With SevenNet-0 (machine-learned potential), we obtain for wurtzite boron nitride an E_f of -1.2 eV atom⁻¹. When it is measured, the formation enthalpy is -263.2 kJ/mol (powder, 298.15 K, fluorine bomb calorimetry).

Calculations on GePdPtSi (space group Pmc21) with PET-OMAD-S (machine-learned potential) yield a G_Hill of 53.43 GPa, a modulus of elasticity (Hill average) of 144.0 GPa, a ν (Hill average) of 0.348, a vL (polycrystal) of 4.588 km s⁻¹, a transverse elastic wave velocity in the polycrystal of 2.215 km s⁻¹ and a ΘD (elastic) of 298.4 K.

Calculations on AgCo (space group P-6m2) with PBE yield a lowest optical-branch frequency at the BZ center (negative for an imaginary mode) of 89.18 cm^-1.

Calculations on the (101) surface of Zn2GeS4 (space group I-42m) (4.7 Å film) with LDA yield a mean nearest-neighbour distance of 2.193 angstrom, an extent of the slab's atomic coordinates along the surface normal of 3.533 angstrom and a shortest interatomic distance d_min of 2.171 angstrom.